Experimentally, MgO6Ta2 (P42/mnm) has an optical gap of 4.28 eV (at an unstated temperature, from the absorption edge in transmission, on a single crystal).
Q: What does PBE0@PBE give for trirutile MgO6Ta2(001) surface (9.2 Å slab)?
A: The calculated minimum direct band gap is 5.316 eV.

Q: What does DFT (PBEsol) give for CdPbS2(11-20) surface (space group R-3m) (6.0 Å slab)?
A: The calculated minimum direct band gap is 0.488 eV.

Q: What does HSE06@PBE give for AgS3Ta(001) surface (space group Pnma) (12.3 Å slab)?
A: The calculated minimum direct band gap is 1.425 eV.

Experiment gives CdZn3O4 (alloy, P63mc) a band gap of 2.46 eV (film, near-band-edge luminescence).
Q: What does DFT-LDA give for the (11-20) surface of CdZn3O4 (space group P3m1) (8.2 Å film)?
A: The calculated minimum direct band gap is 0.932 eV.

Q: What does PBE0@PBE give for Y3AlO6 (space group Cm)?
A: The calculated minimum direct band gap is 6.373 eV.

Measurements on bulk MoTe2 (P63/mmc) find a smallest direct gap of 1.03 eV (room-temperature photoluminescence).
Q: What does rSCAN give for an isolated sheet of 3R-MoTe2 (layer count 2)?
A: The calculated minimum direct band gap is 1.103 eV.

As measured, bulk KCl (rock-salt, Fm-3m) has a band gap of 8.5 eV (approximate).
Task: estimate the DFT-LDA result for the (001) surface of rock-salt KCl (space group Fm-3m) (12.4 Å film).
Answer: calculated minimum direct band gap 5.019 eV

Measurements on Cu2GeS3 (Cc) find a band gap of 1.65 eV (powder, 295 K, quantum-efficiency edge).
Q: What does PW91 give for monoclinic Cu2GeS3 (space group Cc)?
A: The calculated minimum direct band gap is 0.180 eV.

When bulk As2Te3 (monoclinic, C2/m) is measured, the band gap is 1.0 eV (0 K).
Task: estimate the PBEsol+D3 result for a sheet of As2Te3 (space group C2/m) (2 layers).
Answer: calculated minimum direct band gap 0.598 eV

Q: What does DFT (PBE) give for a (0001)-oriented film of BiRb3 (t ≈ 12 Å, outermost Rb atoms replaced with K) (remark: doubtful: the gap is so narrow that the bands may be crossed or inverted)?
A: The calculated minimum direct band gap is 0.226 eV.

Q: What does LDA (VWN) give for a (001)-oriented film of PbSe (t ≈ 9 Å, outermost Pb atoms replaced with Sn)?
A: The calculated minimum direct band gap is 0.247 eV.

Task: estimate the DFT-LDA result for an isolated sheet of ordered HfS0.5SeTe0.5 (space group Pm) (1-layer-thick film) (remark: doubtful: the gap is so narrow that the bands may be crossed or inverted).
Answer: calculated minimum direct band gap 0.204 eV

In experiments on OZn (F-43m), the band gap is 3.27 eV (zinc blende).
Task: estimate the r2SCAN meta-GGA result for OZn (space group F-43m).
Answer: calculated minimum direct band gap 1.117 eV

Task: estimate the HSE06@PBE result for ordered CsK0.5Rb0.5S3 (space group Cm).
Answer: calculated minimum direct band gap 2.541 eV

In experiments on CsAuBr3 (I4/mmm), the band gap is 1.6 eV (optical measurement).
Task: estimate the HSE06@PBE result for CsAuBr3 perovskite (space group I4/mmm).
Answer: calculated minimum direct band gap 1.338 eV

Q: What does HSEsol give for diamond-cubic Ge(111) surface (space group Fd-3m) (H-terminated 10.0 Å slab)?
A: The calculated minimum direct band gap is 0.962 eV.

Q: What does r2SCAN+D3(BJ) give for a (10-10) film of SiO2 (about 7 Å thick)?
A: The calculated minimum direct band gap is 2.752 eV.

Task: estimate the r2SCAN meta-GGA result for β-quartz-type BeF2(10-11) surface (13.3 Å slab).
Answer: calculated minimum direct band gap 6.957 eV

Q: What does PBE0@PBE give for AlGaIn4N6 (space group Cm)?
A: The calculated minimum direct band gap is 2.245 eV.

As measured, bulk CuLaOS (ZrCuSiAs type, P4/nmm) has a band gap of 3.1 eV.
Q: What does r2SCAN meta-GGA give for CuLaOS(100) surface (space group P4/nmm) (7.9 Å slab)?
A: The calculated minimum direct band gap is 2.045 eV.

Task: estimate the PW91 result for ordered In0.4Ga0.2Al0.4As (space group Cm).
Answer: calculated minimum direct band gap 0.698 eV

Experimentally, bulk AgGaTe2 (I-42d) has a band gap of 1.32 eV.
Q: What does HSE06 hybrid DFT give for chalcopyrite AgGaTe2(110) surface (4.5 Å slab)?
A: The calculated minimum direct band gap is 2.704 eV.

Q: What does HSE06@PBE give for ordered Ba0.5Sr0.5O(11-20) surface (space group R-3m) (5.7 Å slab)?
A: The calculated minimum direct band gap is 2.284 eV.

Task: estimate the HSE06 hybrid DFT result for half-Heusler AuScSn(110) surface (space group F-43m) (4.5 Å slab) (remark: doubtful: the step to a band edge, which was taken from another method's bands, may not hold here).
Answer: calculated minimum direct band gap 0.747 eV